{"compound": "HfGeN₂", "space_group": "R3m", "method": "rVV10", "V/N [Å3/atom]": 13.8}
{"compound": "B2 HfRu", "space_group": "Pm-3m", "method": "DFT-PBE", "density of states N(E) averaged over approximately EF ± 0.2 eV [states/eV per atom]": 0.231, "mean Fermi velocity ⟨vF⟩ [10⁵ m/s]": 6.844, "G_Hill [GPa]": 96.29, "E_Hill [GPa]": 247.8, "C11 [GPa]": 373.0, "C12 [GPa]": 104.1}
{"compound": "lithium zinc phosphide (LiZnP)", "space_group": "F-43m", "system": "P = 12 GPa", "experimental value": "LiZnP (F-43m) at ambient pressure: highest zone-centre phonon 363 cm⁻¹ (Raman scattering)", "method": "DFT-PBEsol", "remark": "without LO-TO splitting", "top zone-centre optical mode [cm⁻¹]": 457}
{"compound": "TaRuRhCu intermetallic", "space_group": "P4mm", "method": "DFT-PBEsol", "minimum optical phonon frequency ω_min at the Γ point (imaginary modes negative) [cm⁻¹]": 115.2}
{"compound": "copper indium sulfide (CuInS₂)", "space_group": "R-3m", "experimental value": "CuInS2 (I-42d): highest zone-centre phonon 328 cm⁻¹ (infrared spectroscopy)", "method": "PET-OMAD-S (machine-learned potential)", "remark": "without LO-TO splitting", "top zone-centre optical mode [cm⁻¹]": 426}
{"compound": "delafossite copper gallium oxide", "space_group": "R-3m", "experimental value": "highest zone-centre phonon 729 cm⁻¹ (rhombohedral delafossite, Raman spectroscopy)", "method": "DFT-PBEsol", "remark": "without LO-TO splitting", "top zone-centre optical mode [cm⁻¹]": 705}
{"compound": "silicon carbide (SiC)", "space_group": "P-6m2", "experimental value": "SiC (51-layer polytype, R3m): volume 10.34 Å³/atom (diffraction)", "method": "PET-OMAD-S (machine-learned potential)", "V/N [Å3/atom]": 10.9}
{"compound": "tin germanide (Sn₇Ge)", "space_group": "P-43m", "method": "GFN1-xTB (tight binding)", "V/N [Å3/atom]": 32.7}